crystal  space group  system  theory  calculated band gap [eV]  experimental value
ordered Sc₀.₅In₀.₅N (010)  #12  film thickness 6.5 Å  DFT-PBEsol  0.30  -
ordered W₀.₅Mo₀.₅S₀.₂₅Te₁.₇₅  #6  ultrathin sheet, 1 ML  PBE+rVV10L  0.00  -
sulvanite-type Cu3TaS4  P-43m  -  rev-vdW-DF2  1.93  band gap = 2.75 eV (powder, optical measurement)
wurtzite magnesia  -  -  r²SCAN+D4  4.25  MgO (Fm-3m): band gap = 7.8 eV
δ′-LiAl₃ (111)  #221  film thickness 16.3 Å  PBE+D3  0.00  -
zinc-blende gallium antimonide (110)  #216  film thickness 4.3 Å  LAK  1.14  bulk GaSb (zinc blende, F-43m): band gap = 0.81 eV (0 K, low-temperature photoluminescence)
4H-zinc(II) sulfide (11-20)  -  film thickness 7.6 Å  DFT-PBEsol  2.65  bulk ZnS (4H, P63mc): band gap = 3.85 eV
cubic perovskite CaSnO3  Pm-3m  -  TASK  3.01  CaSnO3 (Pnma): band gap = 4.4 eV (powder, diffuse reflectance)
Janus SnSSe  -  ultrathin sheet, layer count 2  LDA (VWN)  0.68  SnSSe (alloy, P-3m1): band gap = 1.59 eV (nanostructure, diffuse reflectance)
Al2 As5 B1 In2 (010)  #8  film thickness 4.0 Å  DFT (LDA)  1.59  -
As2 Hg1 O6 (11-20)  #162  film thickness 5.0 Å  DFT-PBE  2.55  -
β-silicon nitride (0001)  #176  film thickness 4.4 Å  HSE06@PBE  2.68  bulk Si3N4 (amorphous): band gap = 5.0 eV (298 K)
Cs1 K1 Se3  #36  -  DFT-HSE06  1.68  -
GeSe₂ (germanium diselenide)  #122  (110) slab, film thickness 12.9 Å  HSEsol  2.33  bulk GeSe2 (amorphous): optical gap = 2.2 eV (optical absorption)
Al1 Bi1 V1  #151  -  vdW-DF-cx  0.00  -
WNi  P4/mmm  (110) surface, 9.3 Å film  DFT-r2SCAN  0.00  -